Calculated properties

α-Bi2SeO5, -3% biaxial strain in the (100) plane
functional: rev-vdW-DF2
mean electron effective mass: 0.79 electron masses

BaSr2MgGe2O8 in P-3m1
functional: PW91
mean electron effective mass: 0.38 electron masses

Co1 O6 Ru1 V2 in R3
functional: PET-OMat-S (machine-learned potential)
lowest optical phonon at the zone centre (negative if imaginary): 127.8 cm⁻¹

ordered Cd0.2Hg0.2Zn0.6Te in Cm
functional: DFT (PBEsol)
lattice constant a: 22.90 Å
lattice constant b: 4.403 Å
lattice constant c: 6.259 Å
density: 6.276 g/cm³
mean distance to the nearest neighbour: 2.665 Å
β of the conventional cell: 105.9 °

boron antimonide in Fmm2
functional: PBE0
computed band gap: 0.0 eV

iridium oxide in P42/mnm, +2% uniaxial strain along [001], other dimensions held
functional: DFT (PBEsol)
remark: without LO-TO splitting
highest zone-center phonon frequency: 726 cm⁻¹
expt.: unstrained IrO2 (rutile, P42/mnm): highest zone-centre phonon = 752 cm⁻¹ (Raman scattering)

ordered AlP0.8As0.2 in I-4, -3% biaxial strain in the (001) plane, other dimensions held
functional: DFT (r2SCAN)
hole mass (harmonic mean over directions): 0.358 m_e
energy relative to the unstrained cell: 25.24 meV/atom
mean in-plane stress, positive in tension: -6.713 GPa

NbWCo4 in P-6m2, +1.2% shear strain between [0001] and [1-100]
functional: DFT (r2SCAN)
mean distance to the nearest neighbour: 2.451 Å
shortest distance from W to its first shell of neighbours: 2.680 Å
longest distance from W to its first shell of neighbours: 2.899 Å